| Crystal | Theory | Bulk modulus K [GPa] | experiment |
|---|---|---|---|
| zircon-type HoVO4 | PBEsol, Reuss's bound at 300 K, on the crystal relaxed again in that | 138 | bulk modulus 143 GPa (powder, high-pressure X-ray diffraction in argon) |